Calculated properties

BaPbTi2O6 (Pmm2) / PBE0 / computed band gap: 4.30 eV
bismuth antimonide (BiSb) (Fm-3m) / PBE+D3(BJ) / computed band gap: 0.00 eV
barium dibromide (BaBr2) (Fm-3m), on the lattice of BaCl2 / PBE / computed band gap: 4.75 eV
PtHfS4 (P2/m), -3.6% biaxial strain in the (100) plane, other dimensions held / optB88-vdW / computed band gap: 0.58 eV
Fe2TaSc (Fm-3m), on the lattice of TiTaFe2 / r2SCAN / computed band gap: 0.00 eV
Al3GaSc2N6 (C2/m), C2/m order with 57% unlike pairs / HSE06 / computed band gap: 3.03 eV
NbTiZr2C2Si2 (Pmm2), +0.8% biaxial strain in the (010) plane / PBE / computed band gap: 0.00 eV
GaInO3 (R32), -1.2% biaxial strain in the (0001) plane / HSE06@PBE / computed band gap: 3.00 eV [experiment: unstrained GaInO3 (β-Ga2O3 type, C2/m): band gap = 3.3 eV (approximate)]
InGa2N3 (R3), +0.8% uniaxial strain along [0001] / HSE06@PBE / computed band gap: 1.86 eV
ScB5P6 (P-62m), on the lattice of AlB5P6 / GFN1-xTB (tight binding) / computed band gap: 0.00 eV
Mg5Se2Te3 (C2/m), +1.12% shear strain between [100] and [010] / PBE / computed band gap: 0.80 eV
ZnCd2Se3 (I-4m2), -2% biaxial strain in the (001) plane / PBE0@PBE / computed band gap: 2.15 eV [experiment: unstrained ZnCd2Se3 (alloy, P63mc): band gap = 1.99 eV (295 K, photoluminescence)]
Al4Sb3As (P-43m) / r2SCAN / computed band gap: 1.13 eV
Nb3HfN4 (P-6m2) / WC / computed band gap: 0.00 eV
Sb6SeTe8 (Cm), +2.4% shear strain between [010] and [001] / PBE+D3(BJ) (remark: doubtful: the gap is so narrow that the bands may be crossed or inverted) / computed band gap: 0.08 eV
NiSnO3 (R3c) / revPBE / computed band gap: 0.47 eV